{"formula": "tetragonal gold aluminum sulfide AuAlS2", "sg": "P42/m", "case": "neutral sulfur-site vacancy, periodic cell with 32 atoms", "xc": "HSE06", "calculated widest gap in the density of states around EF [eV]": 3.691, "calculated HOMO-LUMO gap [eV]": 3.691}
{"formula": "orthorhombic CsSnF3 (cesium tin fluoride)", "sg": "Pnma", "case": "neutral cesium-site vacancy, periodic cell with 40 atoms", "xc": "HSE06", "calculated widest gap in the density of states around EF [eV]": 4.175, "calculated HOMO-LUMO gap [eV]": 0.000}
{"formula": "SO3", "sg": "P21/c", "xc": "LDA+U", "calculated widest gap in the density of states around EF [eV]": 5.730, "calculated HOMO-LUMO gap [eV]": 5.730}
{"formula": "rhombohedral calcium molybdenum oxide Ca3MoO6", "sg": "R-3", "xc": "r²SCAN+rVV10", "calculated widest gap in the density of states around EF [eV]": 2.990, "calculated HOMO-LUMO gap [eV]": 2.990}
{"formula": "tetragonal Zn2Hg2Se3Te", "sg": "P-4m2", "xc": "HISS", "remark": "doubtful", "calculated widest gap in the density of states around EF [eV]": 0.867}
{"formula": "rock-salt calcium oxide", "xc": "r²SCANh", "calculated widest gap in the density of states around EF [eV]": 5.081, "calculated HOMO-LUMO gap [eV]": 5.081, "experiment": "band gap 7.0 eV"}
{"formula": "monoclinic AlGaPSb", "sg": "Pm", "case": "germanium incorporated on the antimony sublattice (site 2 of 2), 1 of 8 replaced", "xc": "HSE06", "calculated widest gap in the density of states around EF [eV]": 0.651, "calculated HOMO-LUMO gap [eV]": 0.000}
{"formula": "trigonal magnesium lead fluoride Mg2PbF6", "sg": "P-31m", "case": "neutral magnesium interstitial, periodic cell with 27 atoms", "xc": "DD-PBE0", "calculated widest gap in the density of states around EF [eV]": 4.671, "calculated HOMO-LUMO gap [eV]": 3.705}
{"formula": "monoclinic SnGe6Se3Te4", "sg": "Cm", "xc": "HSE06", "calculated widest gap in the density of states around EF [eV]": 0.461, "calculated HOMO-LUMO gap [eV]": 0.461}
{"formula": "monoclinic ordered CdS0.6Te0.4", "sg": "Cm", "xc": "HISS", "calculated widest gap in the density of states around EF [eV]": 1.027, "calculated HOMO-LUMO gap [eV]": 1.027, "experiment": "CdS0.6Te0.4 (alloy): optical gap 1.54 eV (film, direct allowed transition, Tauc plot)"}
{"formula": "LaOAt", "case": "S substituting for O in a sheet, 1 in 8", "xc": "PBEsol", "calculated widest gap in the density of states around EF [eV]": 2.820, "calculated HOMO-LUMO gap [eV]": 2.820}
{"formula": "trigonal ordered CdS0.25Se0.75", "sg": "P3m1", "case": "mercury incorporated on the cadmium sublattice (site 3 of 8), 1 of 24 replaced", "xc": "DD-r²SCANH", "calculated widest gap in the density of states around EF [eV]": 1.869, "calculated HOMO-LUMO gap [eV]": 1.869}
{"formula": "cubic BaY2O4 (barium yttrium oxide)", "sg": "Fd-3m", "case": "cesium incorporated on the barium sublattice, 1 of 8 replaced", "xc": "PBEsol", "calculated widest gap in the density of states around EF [eV]": 3.285, "calculated HOMO-LUMO gap [eV]": 0.000}
{"formula": "tetragonal cesium rubidium telluride CsRbTe", "sg": "P4/nmm", "xc": "LDA", "calculated widest gap in the density of states around EF [eV]": 1.625, "calculated HOMO-LUMO gap [eV]": 1.625}
{"formula": "Sc3InAl2N6", "sg": "P-3m1", "case": "neutral Al-on-Sc antisite (site 2 of 2), 48-atom cell", "xc": "PBEsol", "calculated widest gap in the density of states around EF [eV]": 1.229, "calculated HOMO-LUMO gap [eV]": 1.229}
{"formula": "GeBi4Te7", "sg": "P-3m1", "xc": "HISS", "calculated widest gap in the density of states around EF [eV]": 0.900, "calculated HOMO-LUMO gap [eV]": 0.900, "experiment": "band gap 0.17 eV (layered, alternating Bi2Te3 quintuple and GeBi2Te4 septuple layers, PbBi4Te7 type, single crystal, 23 K, ARPES)"}
{"formula": "K2Mn3S4", "sg": "P2/c", "case": "neutral Mn vacancy (site 2 of 2), 36-atom cell", "xc": "r²SCANh", "remark": "not the ground state", "calculated widest gap in the density of states around EF [eV]": 1.905, "M_tot per cell [μB]": 53, "max. atomic spin moment ms [μB]": 4.416}
{"formula": "MgZrF6", "sg": "Fm-3m", "case": "Nb substituting for Zr, 1 in 4", "xc": "HSE06", "calculated widest gap in the density of states around EF [eV]": 5.526, "calculated HOMO-LUMO gap [eV]": 2.252, "M_tot per cell [μB]": 1, "max. atomic spin moment ms [μB]": 0.816}
{"formula": "beta-gallium(II) sulfide", "sg": "P63/mmc", "case": "nickel incorporated on the sulfur sublattice, 1 of 16 replaced", "xc": "DD-RSH-CAM", "calculated widest gap in the density of states around EF [eV]": 2.043, "calculated HOMO-LUMO gap [eV]": 2.043, "experiment": "undoped GaS (P63/mmc): band gap 2.5 eV"}
{"formula": "triclinic HgCd4S4Se", "sg": "P1", "case": "arsenic incorporated on the sulfur sublattice (site 4 of 4), 1 of 12 replaced", "xc": "AM05", "calculated widest gap in the density of states around EF [eV]": 0.462, "calculated HOMO-LUMO gap [eV]": 0.000}
{"formula": "orthorhombic niobium vanadium oxide NbVO5", "sg": "Pnma", "case": "tin incorporated on the niobium sublattice, 1 of 4 replaced", "xc": "r²SCAN", "calculated widest gap in the density of states around EF [eV]": 2.491, "calculated HOMO-LUMO gap [eV]": 0.000}
{"formula": "monoclinic Zn3Hg3Se2Te4", "sg": "Cm", "case": "neutral selenium-site vacancy (site 1 of 2), periodic cell with 36 atoms", "xc": "B3LYP", "calculated widest gap in the density of states around EF [eV]": 1.456, "calculated HOMO-LUMO gap [eV]": 1.456}
{"formula": "3R-silver gallium oxide", "xc": "HSE06", "calculated widest gap in the density of states around EF [eV]": 2.049, "calculated HOMO-LUMO gap [eV]": 2.049, "experiment": "band gap 2.5 eV (3-layer polytype, powder, diffuse reflectance)"}
{"formula": "Mn2SCl2", "sg": "C2/m", "case": "neutral S vacancy, 30-atom cell", "xc": "DD-RSH-CAM", "calculated widest gap in the density of states around EF [eV]": 2.272, "calculated HOMO-LUMO gap [eV]": 2.272, "M_tot per cell [μB]": 0.000, "max. atomic spin moment ms [μB]": 4.648}